Crystal	Symmetry	Case	measured	Method	Result
scandium orthophosphate	P21/c	in the ScSbO4 lattice	unstrained ScPO4 (I41/amd): optical gap 7.5 eV (powder, exciton peak in VUV luminescence excitation spectrum)	r2SCAN	calculated band-gap energy 2.77 eV
ordered Ge0.625Si0.375	Cm	ε_biax = +1% in the (010) plane	-	B3LYP+SOC	cell volume per atom 23.0 Å^3/atom